{"compound": "Cd2VO4", "space_group": "C2/m", "method": "HSE", "net magnetization [μ_B/atom]": 0.14}
{"compound": "Ruddlesden-Popper Sr3Fe2O6", "space_group": "I4/mmm", "system": "under +3% shear between [001] and [110]", "method": "r²SCAN", "remark": "not the ground state", "net magnetization [μ_B/atom]": 0.86}
{"compound": "VCo2Al", "space_group": "Fm-3m", "expt.": "saturation moment per atom 0.46 μB (L2_1)", "method": "GGA-PBEsol", "net magnetization [μ_B/atom]": 0.50}
{"compound": "TiTaMg2", "space_group": "P4/mmm", "method": "SCAN+rVV10", "net magnetization [μ_B/atom]": 0.33}
{"compound": "ScZrCoZn", "space_group": "P4mm", "system": "under +3% shear between [001] and [100]", "method": "r²SCAN", "net magnetization [μ_B/atom]": 0.20}
{"compound": "AcCuF6", "space_group": "C2/m", "system": "at 5 GPa", "method": "DFT-LDA", "net magnetization [μ_B/atom]": 0.00}
{"compound": "Mn2Co3Tl", "space_group": "Cmmm", "system": "using the Mn2Co3Al cell parameters", "method": "AM05", "net magnetization [μ_B/atom]": 1.38}
{"compound": "V3S5Se", "space_group": "P3m1", "method": "rVV10", "net magnetization [μ_B/atom]": 0.29}
{"compound": "FePdPt2", "space_group": "P4/mmm", "method": "GGA-PBEsol", "net magnetization [μ_B/atom]": 1.07}
{"compound": "SrVF6", "space_group": "R-3m", "system": "+2% biaxial strain in the (11-20) plane", "method": "r2SCANh", "net magnetization [μ_B/atom]": 0.12}
{"compound": "LaNdRh4Pt6", "space_group": "Immm", "method": "r²SCAN", "net magnetization [μ_B/atom]": 0.25}
{"compound": "MnNi5Sn2N2", "space_group": "I4/mmm", "method": "GGA-PBEsol", "net magnetization [μ_B/atom]": 0.26}
{"compound": "Mn6AlGaN2", "space_group": "Fm-3m", "method": "rVV10+SOC", "net magnetization [μ_B/atom]": 0.73}
{"compound": "inverse Heusler Fe2CoSi", "space_group": "F-43m", "system": "+0.75% equibiaxial strain in (001)", "expt.": "unstrained Fe2CoSi (F-43m): saturation moment per atom 1.3 μB (polycrystal, 1.8 K, SQUID magnetometry)", "method": "HISS", "remark": "doubtful: the run may have ended in a false, metastable or unconverged electronic or spin state", "net magnetization [μ_B/atom]": 1.75}
{"compound": "ZrScRu2Co4C2", "space_group": "I4/mmm", "method": "HISS", "net magnetization [μ_B/atom]": 0.41}
{"compound": "Nb5Fe", "space_group": "P4/mmm", "system": "-0.8% equibiaxial strain in (001)", "method": "r²SCAN", "net magnetization [μ_B/atom]": 0.09}
{"compound": "K2RbErI6", "space_group": "R3", "method": "r2SCAN0", "net magnetization [μ_B/atom]": 0.30}
{"compound": "LiFeF6", "space_group": "R-3", "system": "using the LiOsF6 cell parameters", "method": "r²SCAN", "net magnetization [μ_B/atom]": 0.38}
{"compound": "PtNi5", "space_group": "P-6m2", "method": "HSE", "remark": "doubtful: the cell isn't fully relaxed", "net magnetization [μ_B/atom]": 0.89}
{"compound": "NiPt", "space_group": "Pm-3m", "system": "on the lattice of NiAl", "expt.": "unstrained Ni0.5Pt0.5 (alloy, Fm-3m): saturation moment per atom 0.22 μB (average moment per atom)", "method": "DFT-LDA", "net magnetization [μ_B/atom]": 0.00}
{"compound": "CrIr3", "space_group": "Pm-3m", "system": "+1.5% biaxial strain in the (110) plane, other dimensions held", "method": "r²SCAN", "net magnetization [μ_B/atom]": 0.35}
{"compound": "Ta2IrCo3", "space_group": "R-3m", "method": "r2SCAN+rVV10", "net magnetization [μ_B/atom]": 0.77}
{"compound": "TaMnIrNi", "space_group": "Pmmm", "system": "using the VMnIrNi cell parameters", "method": "r2SCAN+rVV10", "net magnetization [μ_B/atom]": 0.67}
{"compound": "Fe2BiSbO8", "space_group": "Immm", "system": "uniaxial strain ∥ [100]: +0.8%", "method": "BLYP", "net magnetization [μ_B/atom]": 0.00}